DFT results

MS-PBEl run on rhombohedral KNbO3 (space group R3m), Ta substituting for K, 1 in 7 (remark: doubtful) finished: net spin magnetic moment per cell = 1.964 μB
PBEsol+DMFT run on tetragonal CrIr2Rh (space group I-4m2, No. 119) finished: largest screened d-shell local moment in the paramagnetic phase = 1.313 μB, largest equal-time local magnetic moment of any d shell = 2.429 μB
vdW-DF3-opt1 run on Cs2BiF6 (space group P-3m1), (10-10) surface, 22.4 Å film (remark: doubtful: it includes the strain energy of another functional's geometry) finished: specific surface energy = 0.25 J/m^2
MACE-MPA-0 (machine-learned potential) run on orthorhombic Al5SrZn2 (space group Immm, No. 71) finished: B_0 = 61 GPa
HSE06 hybrid DFT run on orthorhombic FH3K2Mg (space group Immm, No. 71) finished: theoretical electronic band gap = 4.63 eV
WC run on HfZrIr6B (space group F-43m) (remark: doubtful: it includes the strain energy of another functional's geometry) finished: formation energy referenced to the Fm-3m phases of Zr2Ir6B and Hf2Ir6B = 0.371 meV per atom
TM run on tetragonal Pd14ScZn (space group P4/mmm, No. 123), Pd-site Au (site 2 of 5), with 3.57% gold finished: electronic DOS in a window of about ±0.4 eV centered on the Fermi energy = 1.055 states/eV per atom
TASK run on monoclinic Cr2O8RbSc (space group C2/m, No. 12), neutral interstitial H, 48-atom supercell finished: net spin magnetic moment per cell = 1 μB, max. atomic spin moment m_s = 1.012 μB
r2SCAN meta-GGA run on orthorhombic magnesium silicon nitride (space group Pna21, No. 33), Si-site Au, with 12.5% gold finished: theoretical maximum gap around the Fermi energy = 2.419 eV, theoretical energy gap between occupied and unoccupied states = 0.638 eV [experimental value: undoped MgSiN2 (Pna21): band gap = 5.6 eV (X-ray emission and absorption)]
r2SCAN meta-GGA run on spinel manganese(IV) oxide, neutral O vacancy, 24-site supercell, μ_O at the O-rich limit (remark: not the ground state) finished: defect formation energy = 4.00 eV
r2SCAN meta-GGA run on monoclinic Ac4Cl5Co (space group C2/m, No. 12), neutral Ac self-interstitial, 30-atom supercell (remark: doubtful: the cells may be in different spin or electronic states, so their differences needn't come from the stated change) finished: electronic DOS in a window of about ±0.4 eV centered on the Fermi energy = 0.392 states/eV per atom
r2SCAN meta-GGA run on tetragonal Ag3Ti2(110) (space group P4/nmm, No. 129), slab thickness = 4.7 Å finished: ⟨d_NN⟩ = 2.709 angstrom, height difference between the highest and lowest nuclei in the film = 2.887 angstrom, shortest nearest-neighbor distance = 2.537 angstrom
PBE0 run on chalcopyrite silver aluminium telluride finished: theoretical electronic band gap = 2.70 eV [experimental value: band gap = 2.3 eV]
HISS run on trigonal GeI2La2 (space group P-3m1, No. 164), ultrathin sheet, 3L finished: theoretical electronic band gap = 0.81 eV
r2SCAN meta-GGA run on monoclinic Hf3N8Sc2WY (space group C2/m, No. 12) finished: density ρ = 9.084 g/cm3, ⟨d_NN⟩ = 2.177 angstrom, lattice constant a = 11.05 angstrom, cell length b = 6.319 angstrom, c = 6.452 angstrom, cell angle beta (conventional cell) = 124.9 deg
DFT (PBEsol) run on monoclinic Ni4Pd(100) (space group C2/m, No. 12), slab thickness = 3.6 Å finished: E_vac − E_F = 4.93 eV
HISS run on LuPO4 (space group I41/a) finished: theoretical electronic band gap = 8.86 eV [experimental value: LuPO4 (I41/amd): optical gap = 8.6 eV (host exciton creation energy)]
HSE06 hybrid DFT run on rhombohedral ordered MgZr0.5Ti0.5O3 (space group R3, No. 146) finished: lowest photon energy hν with α ≥ 10 μm⁻¹ = 5.551 eV, reflectance at 589 nm = 11.10 %, refractive index at 589 nm = 1.999, k (589 nm) = 0.000, refractive index at 193 nm = 2.311, k (193 nm) = 0.829
r²SCAN+rVV10 run on rhombohedral FeI12Y7 (space group R-3, No. 148) finished: max. atomic spin moment m_s = 0.796 μB
DFT (PBEsol) run on monoclinic AlAu8 (space group C2/m, No. 12) finished: shortest nearest-neighbor distance = 2.788 angstrom
DFT (PBEsol) run on V2MoSi (space group P42/mmc), Hf substituting for V, 1 in 16 finished: substitution energy E_sub = 0.95 eV
r²SCAN+rVV10 run on tetragonal Co2PdSi2(100) (space group P4/mbm, No. 127), slab thickness = 13.2 Å (remark: doubtful: the cells may be in different spin or electronic states, so their differences needn't come from the stated change) finished: electronic DOS in a window of about ±0.2 eV centered on the Fermi energy = 0.622 states/eV per atom
HSE06 hybrid DFT run on VW2MoSi8 (space group P4/mmm), neutral W-on-V antisite, 48-atom cell finished: electronic DOS in a window of about ±0.4 eV centered on the Fermi energy = 0.168 states/eV per atom
DFT-LDA run on tetragonal tin ditelluride (space group P42/nmc, No. 137) (remark: doubtful: it relaxed to a cell whose proportions differ from the given one's by over 8%) finished: B_0 = 34 GPa
r2SCAN meta-GGA run on MgScHf, (100) film, about 8 Å thick, with Ag for the outermost Mg finished: E_vac − E_F = 3.41 eV
HISS run on tetragonal PSiTa (space group P4/nmm, No. 129) finished: electronic DOS in a window of about ±0.2 eV centered on the Fermi energy = 0.165 states/eV per atom
r2SCAN meta-GGA run on hexagonal Bi2O9Si3 (space group P63/m, No. 176) finished: formation energy per atom = -2.45 eV/atom
vdW-DF-cx run on monoclinic HfSeTe (space group Cm, No. 8) finished: electronic DOS in a window of about ±0.4 eV centered on the Fermi energy = 0.196 states/eV per atom
HSE06+D3(BJ) run on monoclinic S8Sn3Ta (space group C2/m, No. 12), ultrathin sheet, 1 monolayer (remark: doubtful: it includes the strain energy of another functional's geometry) finished: formation energy per atom = -0.61 eV/atom
r²SCAN+D3(BJ) run on 6R-tantalum(IV) selenide, Se-site As (site 1 of 4), 1 of 16 replaced finished: substitution energy E_sub = 1.12 eV
DFT (PBEsol) run on Ba3Al2Ge4 (space group C2/m), (010) surface, 8.7 Å film finished: E_vac − E_F = 3.14 eV
DFT (PBEsol) run on tetragonal MgPt2Sc2 (space group P4/mbm, No. 127) finished: V/N = 18.7 Å³ per atom